NaCl-type AmSb: calculated and measured properties

### Volume
| source | value | notes |
|---|---|---|
| r2SCAN+rVV10 | 31.87 Å³/atom | calculated |
| expt. | 30.37 Å³/atom | diffraction |